beta-Be
functional: r²SCAN
density of states within about 0.2 eV of the Fermi level: 0.100 states/eV per atom

Ru$_{9}$Rh (P$\bar{6}$m2, No. 187), under biaxial strain of -2.4% in the (0001) plane
functional: r²SCAN
density of states within about 0.2 eV of the Fermi level: 0.781 states/eV per atom
energy relative to the unstrained cell: 36.98 meV/atom
mean in-plane stress, positive in tension: -19.28 GPa

FeAl (Pm$\bar{3}$m, No. 221)
functional: PBEsol
density of states within about 0.2 eV of the Fermi level: 1.061 states/eV per atom
mean Fermi velocity: 3.210 10⁵ m/s
spin polarisation near the Fermi level: -73.65 %
largest spin moment on one atom: 0.738 μB
lab value: ordered moment = 0 μB (for Fe)

ordered Ta$_{1.5}$Nb$_{1.5}$Pb (R32, No. 155)
functional: LAK
density of states within about 0.2 eV of the Fermi level: 1.011 states/eV per atom